Computed values

When RbInSbH (space group P3m1) is calculated with DFT (r2SCAN), the volume is 29.9 Å³ per atom.
When TiPtRu2 (space group P4/mmm) is calculated with PET-OMat-S (machine-learned potential), the volume is 14.5 Å³ per atom.
When YSF (space group Pnma) is calculated with PET-MAD-S 1.6 (machine-learned potential), the volume is 20.5 Å³ per atom. In experiments on YSF (P63/mmc), the volume is 19.88 Å³/atom (diffraction).
When WSi2C3 (space group P6_3mc) is calculated with DFT (LDA), the volume is 10.9 Å³ per atom.
When Rb2LiIrI6 (space group P-3m1) is calculated with r²SCAN+SOC, the volume is 39.4 Å³ per atom.
We ran rigid-ion Morse (force field) on theta-Al2O3 (space group C2/m) (+2.4% uniaxial strain along [100]) and found that its volume is 9.0 Å³ per atom. Experiment gives unstrained Al2O3 (C2/m) a volume of 9.37 Å³/atom (diffraction).
We ran DFT (r2SCAN) on Cs2NaTaSe4 (space group I-42m) and found that its volume is 35.6 Å³ per atom.
When RbAsTe2 (space group R3m) is calculated with DFT (PBEsol), the volume is 32.8 Å³ per atom.